Calculated properties

Compound	Space group	System	Method	Remark	Result	expt.
Cu2ZnSnSe4	I-42m	-	HSE06, corrected for spin-orbit coupling	-	formation energy from the elements -0.52 eV per atom	Cu2ZnSnSe4 (I-4): formation enthalpy -392 kJ/mol (calorimetry of direct synthesis from the elements)
Ni2VGa	Fm-3m	-	r2SCAN+D3	-	lattice parameter a 5.710 Å	a = 5.806 Å (diffraction)
rocksalt ytterbium monosulfide	Fm-3m, cubic	-	DFT (PBE)	-	elastic stiffness constant C33 161 GPa; elastic stiffness constant C44 38.2 GPa; elastic stiffness constant C66 38.2 GPa	-
tetragonal thallium indium ditelluride	I4/mcm, tetragonal	-	HSEsol	-	calculated minimum direct energy gap 0.93 eV	-
zircon-type LuPO4	I41/amd	-	DFT (PBEsol)	-	isotropic modulus of rigidity 72.1 GPa; Young's modulus of a randomly oriented polycrystal 188 GPa; ν (polycrystalline) 0.301; elastic stiffness constant C11 291 GPa; elastic stiffness constant C12 33.4 GPa; elastic stiffness constant C13 105 GPa	shear modulus 73.3 GPa (Hill average of elastic constants measured by Brillouin scattering), Young's modulus 192.1 GPa (Hill average of elastic constants measured by Brillouin scattering), Poisson's ratio 0.31 (Hill average of elastic constants measured by Brillouin scattering), C11 320 GPa (Brillouin scattering), C12 36 GPa (Brillouin scattering), C13 115 GPa (Brillouin scattering)
marcasite-type FeSe2	Pnnm	-	HSE06+D3	-	local spin moment on Fe 0.00 Bohr magnetons	-
cubic strontium fluoride	-	cell and ions relaxed in r2SCAN+rVV10	r2SCAN meta-GGA	of the electrons alone, at long wavelengths	refractive index 1.47; n_max − n_min 0.000	refractive index 1.442 (C1, at 589 nm)
chromium trifluoride	R-3c, rhombohedral	-	vdW-DF-cx	-	net magnetic moment μ 0.75 μ_B/atom	-
Y3Sc2Al3O12 garnet	-	-	DFT (PBE)	-	formation energy from the elements -3.38 eV per atom	-
Li2EuGeS4	I-42m, tetragonal	-	rev-vdW-DF2	-	volume per atom 20.2 Å³/atom	-
cubic Laves phase GdAl2	-	-	optB88-vdW	-	isotropic modulus of rigidity 57.3 GPa; Young's modulus of a randomly oriented polycrystal 137 GPa; ν (polycrystalline) 0.195; elastic stiffness constant C11 158 GPa; elastic stiffness constant C12 33.5 GPa; elastic stiffness constant C13 33.5 GPa	C11 169.3 GPa (4 K, measured elastic constants), C12 34.92 GPa (4 K, measured elastic constants)
skutterudite PrRu4P12	-	-	DFT-LDA	-	formation energy from the elements -0.77 eV per atom	-
alamosite (lead metasilicate)	-	-	PBE+D3	-	volume per atom 15.0 Å³/atom	volume 14.93 Å³/atom (diffraction)
antimony(III) oxide	Fd-3m, cubic	-	rVV10	-	formation energy from the elements -1.42 eV per atom	formation enthalpy -344.3 kcal/mol for Sb4O6 (senarmontite, 298 K)
antifluorite Mg2Ge	Fm-3m	-	r2SCAN0	-	formation energy from the elements -0.38 eV per atom	formation enthalpy -114 kJ/mol
spinel FeV2O4	-	-	r2SCAN meta-GGA	-	volume per atom 10.5 Å³/atom	volume 10.79 Å³/atom (diffraction)
CsTbCdSe3	Cmcm, orthorhombic	-	r2SCAN meta-GGA	4f levels left out	calculated VBM–CBM gap 2.66 eV	band gap 2.6 eV (single crystal, (001) face)
B2 HfRu	Pm-3m, cubic	-	optB88-vdW	-	lattice parameter a 3.237 Å	a = 3.225 Å (diffraction)
α-NiS	P63/mmc	-	vdW-DF2	in its own antiferromagnetic order	net magnetic moment μ 0.00 μ_B/atom	-
RbBiGeS4	P21/c, monoclinic	cell and ions relaxed in r2SCAN+rVV10	PBE0	-	calculated minimum direct energy gap 3.39 eV	-
dipotassium tungstate	C2/m, monoclinic	-	DFT (PBE)	-	lattice parameter a 12.546 Å; b-axis lattice constant 6.257 Å; cell length c 7.680 Å; crystallographic angle β 116.17 deg	a = 12.39, b = 6.105, c = 7.56 Å (crystal structure determination, on the paper's own axes)
chromium tetraphosphide	C2/c, monoclinic	-	HSEsol	-	formation energy from the elements -0.33 eV per atom	-
columbite cobalt niobate	-	-	r2SCAN+D4	-	net magnetic moment μ 0.33 μ_B/atom	-
AuTeI	P21/c	-	vdW-DF-cx	-	formation energy from the elements -0.07 eV per atom	-
FeSi-type chromium monosilicide	-	-	LAK	-	volume per atom 12.7 Å³/atom	volume 12.33 Å³/atom (diffraction)
SmScO3	Pnma	-	PBE+D3	-	bulk elastic modulus 169 GPa	-
trichromium silicide	Pm-3n, cubic	-	DFT (PBE)	-	elastic stiffness constant C33 481 GPa; elastic stiffness constant C44 143 GPa; elastic stiffness constant C66 143 GPa	C44 128.7 GPa (single crystal, ultrasonic wave speeds)
cubic BAs	F-43m	-	r2SCAN+D4	-	bulk elastic modulus 144 GPa	bulk modulus 148 GPa (cubic)
YNiSi3	Cmmm, orthorhombic	-	DFT-LDA	-	longitudinal sound speed 7.35 km s⁻¹; transverse sound velocity 4.42 km s⁻¹; Debye temperature 582 K	Debye temperature 466 K (orthorhombic Cmmm, single crystal, calorimetric, thermal relaxation calorimetry)
orthorhombic copper zinc silicon sulfide	-	-	SCAN	-	calculated VBM–CBM gap 1.78 eV	band gap 2.97 eV (wurtz-stannite, 300 K, indirect)
B1 rubidium bromide	-	-	PBE0	-	Debye temperature 136 K	Debye temperature 130 K (measured at about half the Debye temperature)
Pd2MnSn	Fm-3m	-	vdW-DF-cx	-	volume per atom 15.9 Å³/atom	volume 16.25 Å³/atom (diffraction)